DFT results

1. Fe2Ni (P-3m1), -2% biaxial strain in the (11-20) plane: GGA-PBEsol strain normal to the (11-20) plane 1.173 %
2. Sc2GaSb (Cmcm): GGA-PBEsol volume 22.0 Å³ per atom
3. K2NiF4-type dicalcium germanate: TPSS volume 12.0 Å³ per atom; vs observed: Ca2GeO4 (Pnma): volume 14.46 Å³/atom (295 K, diffraction)
4. Cd2Hg2ZnSe3S2 (Cm), +1% biaxial strain in the (100) plane: PET-OMat-S (machine-learned potential) volume 27.6 Å³ per atom
5. Ru3Ge4 (C2/m), at the lattice parameters of Ni3Ge4: r²SCAN mean distance to the nearest neighbour 2.360 Å, mean distance from the Ru site to its first shell of neighbours 2.488 Å
6. wolframite-type nickel(II) molybdate (P2/c), ε_[010] = -0.8%, uniaxial: PBEsol+U+SOC largest spin moment on one atom 1.758 μB, largest orbital moment on one atom, in size 0.194 μB; vs observed: unstrained NiMoO4 (C2/m): ordered moment 1.62 μB (for Ni, 1.5 K, neutron powder diffraction)
7. Hf6CoSe2 (P-62m), under uniaxial strain of +2.4% in the [1-100] direction, other dimensions fixed: OFR2 density of states within about 0.2 eV of the Fermi level 0.535 states/eV per atom
8. GaCoF6 (R-3), under 2.5 GPa: PET-OMat-S (machine-learned potential) volume 11.2 Å³ per atom